CaCu5-type SrPt5 (biaxial ε_∥ = +2.4%, (10-10) plane) was studied in HSE06 (remark: without LO-TO splitting), where its maximum zone-center phonon frequency (no LO-TO splitting) equals 210 cm-1.
Within HSE06, roquesite (CuInS2) (remark: without LO-TO splitting) is found to have a maximum zone-center phonon frequency (no LO-TO splitting) of 327 cm-1. When it is measured, the highest zone-centre phonon is 328 cm⁻¹ (infrared spectroscopy).
Ge2STe3 [Cm] (+0.8% biaxial strain in the (001) plane) was studied in r²SCAN+D3(BJ) (remark: doubtful: a label or description may not fit the structure that was computed; without LO-TO splitting), where its maximum zone-center phonon frequency (no LO-TO splitting) equals 381 cm-1.
Within PET-MAD-S 1.6 (machine-learned potential), ZnSc2GeN4 [I-4] (lattice parameters set to ZnSc2SnN4 values) (remark: without LO-TO splitting) is found to have a maximum zone-center phonon frequency (no LO-TO splitting) of 621 cm-1.
Within rVV10+SOC, BaPb2Te3 [P-3m1] (remark: without LO-TO splitting) is found to have a maximum zone-center phonon frequency (no LO-TO splitting) of 115 cm-1.
PdSnTe4 [C2/m] was studied in vdW-DF2 (remark: without LO-TO splitting), where its maximum zone-center phonon frequency (no LO-TO splitting) equals 152 cm-1.
Within r2SCAN, GaAlBAs3 [P3m1] (at 2.5 GPa) (remark: without LO-TO splitting) is found to have a maximum zone-center phonon frequency (no LO-TO splitting) of 647 cm-1.
Within GFN1-xTB (tight binding), SnGeSi [P3m1] (biaxial ε_∥ = +1%, (0001) plane) (remark: without LO-TO splitting) is found to have a maximum zone-center phonon frequency (no LO-TO splitting) of 437 cm-1.
Sr3Lu4O9 [R32] was studied in MACE-MPA-0+D3(BJ) (machine-learned potential) (remark: without LO-TO splitting), where its maximum zone-center phonon frequency (no LO-TO splitting) equals 666 cm-1.
Within PBEsol, Ta2NbRu2Cu [P4mm] (remark: without LO-TO splitting) is found to have a maximum zone-center phonon frequency (no LO-TO splitting) of 214 cm-1.
Within vdW-DF-cx, Sc2RuPt [P4/mmm] (remark: without LO-TO splitting) is found to have a maximum zone-center phonon frequency (no LO-TO splitting) of 338 cm-1.
Within MACE-MPA-0 (machine-learned potential), BaSrCa2P2O [I4mm] (-0.5% uniaxial strain along [001]) (remark: without LO-TO splitting) is found to have a maximum zone-center phonon frequency (no LO-TO splitting) of 376 cm-1.
Within r2SCAN, In3GaN4 [I-42m] (remark: without LO-TO splitting) is found to have a maximum zone-center phonon frequency (no LO-TO splitting) of 620 cm-1.
CoNi3Ag2 [P2/m] was studied in r2SCAN (remark: without LO-TO splitting), where its maximum zone-center phonon frequency (no LO-TO splitting) equals 278 cm-1.
KLiGeF6 [P312] was studied in r2SCAN (remark: without LO-TO splitting), where its maximum zone-center phonon frequency (no LO-TO splitting) equals 614 cm-1.
Within PET-OMAD-S (machine-learned potential), Pb3Sn3S2Se4 [P-3m1] (+0.75% uniaxial deformation along [1-100]) (remark: without LO-TO splitting) is found to have a maximum zone-center phonon frequency (no LO-TO splitting) of 208 cm-1.